First-principles data

* vacancy-ordered double perovskite Cs2SnCl6 [Fm-3m]: GGA-PBE volume 34.6 Å³/atom [measured: volume 30.77 Å³/atom (diffraction)]